Calculated properties

CoSbS [Pca21] | DFT-HSE06 | formation energy per atom -0.36 eV/atom
As1 Ge3 Nb1 Ta1 [Cm, monoclinic] | SOGGA | formation energy per atom -0.21 eV/atom
Ba2 O3 Sr1 [P3̄m1, trigonal] | mBEEF | formation energy per atom -2.86 eV/atom
Ge1 H3 K1 [P2₁/m, monoclinic] | DFT-r2SCAN | formation energy per atom -0.18 eV/atom
As2 B2 Ga1 Sb1 [P3m1, trigonal] | DFT-HSE06 | formation energy per atom 0.05 eV/atom
Ag1 Pd1 Rh1 Zn1 [F4̄3m, cubic] | PET-MAD-S 1.6 (machine-learned potential) | formation energy per atom -0.15 eV/atom
As2 Ba1 Ir2 [I4/mmm, tetragonal] | MS2 (remark: doubtful: it includes the strain energy of another functional's geometry) | formation energy per atom -0.63 eV/atom
Ta3Ir [Pm-3n] | MACE-MPA-0 (machine-learned potential) | formation energy per atom -0.46 eV/atom
HfAu4Zn [Cmmm] | DFT-r2SCAN | formation energy per atom -0.42 eV/atom
Be1 O1 Te2 Zn2 [P6₃mc, hexagonal] | MACE-MPA-0 (machine-learned potential) | formation energy per atom -0.70 eV/atom
As1 Ru1 Sb1 [Pmn2₁, orthorhombic] | DFT-r2SCAN | formation energy per atom -0.35 eV/atom
orthorhombic SrPbO₃ [Pnma, orthorhombic] | rSCAN (remark: doubtful: it includes the strain energy of another functional's geometry) | formation energy per atom -1.98 eV/atom [expt.: formation enthalpy -949.4 kJ/mol (powder, 298.15 K, isoperibol solution calorimetry in 6M HCl)]
Cl6 Cr1 Cs1 Na1 [P312, trigonal] | DFT-PBEsol | formation energy per atom -1.39 eV/atom
ordered Cd₀.₅Hg₀.₅S [Cm, monoclinic] | DFT-r2SCAN | formation energy per atom -0.52 eV/atom
Nb1 Ni4 V3 [I4/mmm, tetragonal] | DFT-PBEsol | formation energy per atom -0.17 eV/atom
N3 Nb2 Zr1 [P4/nmm, tetragonal] | DFT-HSE06 | formation energy per atom -1.31 eV/atom